a (100)-oriented YFe$_{4}$Si$_{2}$ surface (P4$_{2}$/mnm) (10.5-Å-thick slab) was studied in HISS, where its calculated band gap equals 0.00 eV.

Within HSE06, a (110)-oriented MgTiIrGa surface (F$\bar{4}$3m) (10.9-Å-thick slab) is found to have a calculated band gap of 0.00 eV.

Within HSE06, a (10$\bar{1}$0)-oriented Sc$_{3}$Pt$_{2}$Ag$_{3}$ surface (P$\bar{6}$2m) (6.3-Å-thick slab) is found to have a calculated band gap of 0.00 eV.

Within r2SCAN+D3(BJ), an ultrathin sheet of SnTeS$_{4}$ (C2/m) (5L) (remark: doubtful: the cell may not be fully relaxed) is found to have a calculated band gap of 0.80 eV.

a (11$\bar{2}$0)-oriented ScSH surface (P$\bar{6}$m2) (3.5-Å-thick slab) was studied in HSE03, where its calculated band gap equals 1.18 eV.

Within r2SCAN+rVV10, a (010)-oriented LiLa$_{2}$ReO$_{6}$ surface (P2$_{1}$/c) (8.5-Å-thick slab) is found to have a calculated band gap of 0.37 eV.

Within M05, ordered CuZn$_{0.5}$Hg$_{1.5}$BSe$_{4}$ (C2) is found to have a calculated band gap of 2.06 eV.

A sheet of Sb2STe2 (Pm) (2 layers) was studied in r2SCAN+D3(BJ), where its calculated band gap equals 0.57 eV.

La$_{6}$ZnIn (I4/mmm) was studied in HSE06, where its calculated band gap equals 0.00 eV.

a (001)-oriented RbHgSbSe$_{3}$ surface (P2$_{1}$/c) (12.6-Å-thick slab) was studied in HSE06, where its calculated band gap equals 2.01 eV. Experiment gives bulk RbHgSbSe3 (P21/c) a band gap of 1.7 eV (powder, diffuse reflectance).

Within HSE12s, In$_{2}$MnHfTiS$_{6}$ (C2) is found to have a calculated band gap of 0.64 eV.

Within HSE06, a (001)-oriented La$_{2}$Rh$_{2}$Zn surface (C2/c) (11.5-Å-thick slab) is found to have a calculated band gap of 0.00 eV.

Within HSE06, the (10-10) surface of Sc6Sn2Si (P-62m) (19.9 Å film) is found to have a calculated band gap of 0.00 eV.

Within HSE06, Ti4ZnAlC2 (Amm2) is found to have a calculated band gap of 0.00 eV.

Within HSE06@PBE, Li$_{2}$HCl (R$\bar{3}$m) is found to have a calculated band gap of 5.10 eV.

a (110)-oriented Sr$_{4}$RhAg$_{2}$ surface (C2/m) (4.4-Å-thick slab) was studied in PBEsol, where its calculated band gap equals 0.00 eV.